First-principles data

SbBPAs (R3m, rhombohedral) was studied in r2SCAN, where its heat of formation equals 0.01 eV atom⁻¹.
Within MACE-MPA-0 (machine-learned potential), In₂CuSn₃ (P6₃/mmc, hexagonal) is found to have a heat of formation of 0.05 eV atom⁻¹.
Sn₂CS (P6₃/mmc, hexagonal) was studied in r2SCAN, where its heat of formation equals 0.52 eV atom⁻¹.
Within PET-OMat-S (machine-learned potential), Ga₂Sb₂PAs₃ (Cm, monoclinic) is found to have a heat of formation of -0.07 eV atom⁻¹.
TiSiO₄ (titanium orthosilicate) (P321, trigonal) was studied in PBEsol, where its heat of formation equals -2.86 eV atom⁻¹.
Within PBEsol, PdIrGe (P6₃/mmc, hexagonal) is found to have a heat of formation of -0.12 eV atom⁻¹.
Within PBE, GeTiCSn (Pmm2) is found to have a heat of formation of 0.36 eV atom⁻¹.
Within PET-OMat-S (machine-learned potential), Lu2PdGa8 (P4/mmm) is found to have a heat of formation of -0.48 eV atom⁻¹.
wolframite-type scandium tantalate was studied in MACE-MPA-0+D3(BJ) (machine-learned potential), where its heat of formation equals -3.41 eV atom⁻¹.
Within PBE+U, LiCuCoF₆ (Cmm2, orthorhombic) is found to have a heat of formation of -2.30 eV atom⁻¹.
KBaF3 (Pm-3m) was studied in PET-MAD-S 1.6 (machine-learned potential), where its heat of formation equals -3.23 eV atom⁻¹.
Zn₂NCl (P3m1, trigonal) was studied in LDA (remark: doubtful: it includes the strain energy of another functional's geometry), where its heat of formation equals -0.46 eV atom⁻¹.
Within rev-vdW-DF2, Ba₂BiTaO₆ (Pmm2, orthorhombic) is found to have a heat of formation of -2.65 eV atom⁻¹.
Within PBEsol, HfTi₃O₈ (Immm, orthorhombic) (remark: doubtful: it includes the strain energy of another functional's geometry) is found to have a heat of formation of -3.17 eV atom⁻¹.
Within MACE-MPA-0 (machine-learned potential), In₂Al₄N₃As₃ (Cm, monoclinic) is found to have a heat of formation of -0.47 eV atom⁻¹.
Within PBE, wurtzite ZnSe (P63mc) is found to have a heat of formation of -0.70 eV atom⁻¹. Experiment gives ZnSe (F-43m) a formation enthalpy of -163 kJ/mol (298 K).
Within PBE+D3(BJ), Sn₄S₅Te₃ (Cm, monoclinic) is found to have a heat of formation of -0.33 eV atom⁻¹.
H₂NbSbO₆ (R3̄, rhombohedral) was studied in PBE, where its heat of formation equals -1.46 eV atom⁻¹.
Co₃PdSi₄ (R3, rhombohedral) was studied in PBEsol, where its heat of formation equals -0.61 eV atom⁻¹.
Within SCAN, MgAl₂TiO₆ (P4/mmm, tetragonal) is found to have a heat of formation of -2.70 eV atom⁻¹.
KLaHf₂O₆ (Pmm2, orthorhombic) was studied in r2SCAN, where its heat of formation equals -3.54 eV atom⁻¹.
Within PBEsol, ScGaN₂ (R3̄m, rhombohedral) is found to have a heat of formation of -1.08 eV atom⁻¹.
SrSi2 (P-3m1) was studied in PET-OMAD-S (machine-learned potential), where its heat of formation equals -0.42 eV atom⁻¹. Experiment gives SrSi2 (I41/amd) a formation enthalpy of -120.9 kJ/mol (298 K, Knudsen effusion mass spectrometry and weight loss).
HfGe₃ (I4/mmm, tetragonal) was studied in MACE-MPA-0 (machine-learned potential), where its heat of formation equals -0.19 eV atom⁻¹.
HfPtS₂Se₂ (P3m1, trigonal) was studied in PBE+D3(BJ), where its heat of formation equals -1.01 eV atom⁻¹.
Within PET-MAD-S 1.6 (machine-learned potential), Ca₂PCl (P3m1, trigonal) is found to have a heat of formation of -1.89 eV atom⁻¹.
KTiOS (Pmm2, orthorhombic) was studied in LAK (remark: doubtful: it includes the strain energy of another functional's geometry), where its heat of formation equals -1.96 eV atom⁻¹.
Ga₅NAs₄ (R3m, rhombohedral) was studied in PET-OMat-S (machine-learned potential), where its heat of formation equals -0.18 eV atom⁻¹.
Within SevenNet-0 (machine-learned potential), Sc₄YN₅ (Immm, orthorhombic) is found to have a heat of formation of -1.88 eV atom⁻¹.
SnSi₁₅ (Amm2, orthorhombic) was studied in PET-OMAD-S (machine-learned potential), where its heat of formation equals 0.03 eV atom⁻¹.
Pt₂NiCd (C2/m, monoclinic) was studied in PET-OMat-S (machine-learned potential), where its heat of formation equals -0.12 eV atom⁻¹.
Within PBE, Pb2ZnS3 (P-3m1) is found to have a heat of formation of -0.47 eV atom⁻¹.